Computed values

Compound, Symmetry, System, Method, Atomic volume [A^3/atom], expt.
Al2NP, P-4m2, -, vdW-DF3-opt2, 14.9, -
RhSc3S6, R-3, -, WC, 19.1, -
ordered PbSe0.5Te0.5, Pmm2, -, r²SCAN, 32.8, -
BSi2P, I-42d, +1.2% uniaxial strain along [100], PET-MAD-S 1.6+D3(BJ) (machine-learned potential), 15.0, -
Ba2AgAuAs2, P-6m2, -, GGA-PBEsol, 26.6, -
Hg2Zn5S4Se3, R3m, -, PET-OMAD-S (machine-learned potential), 22.2, -
ScZrIn, I4mm, -, AM05, 22.2, -
BaSe3, Cmcm, -, r²SCAN, 34.3, BaSe3 (P-421m): volume 28.15 Å³/atom (diffraction)
Ca2Y2AgAuSe2Te4, Amm2, -, vdW-DF3-opt1, 26.4, -
YTeBr, Pmmn, -, r2SCAN+rVV10, 34.8, -
Nb2Ti2CN2, Imm2, -, r2SCAN+SOC, 11.6, -
YZrSnC, P-6m2, -, BEEF-vdW, 20.1, -
PdNi2Zn, P4/mmm, -, BLYP, 13.5, -
Mo3B4, Immm, -, GGA-PBEsol, 9.5, -
Cu2O, Fd-3m, -, GGA-PBEsol, 24.2, Cu2O (Pn-3m): volume 12.97 Å³/atom (diffraction)
CdGa2SnAs4, I-42m, -, HSE, 25.6, -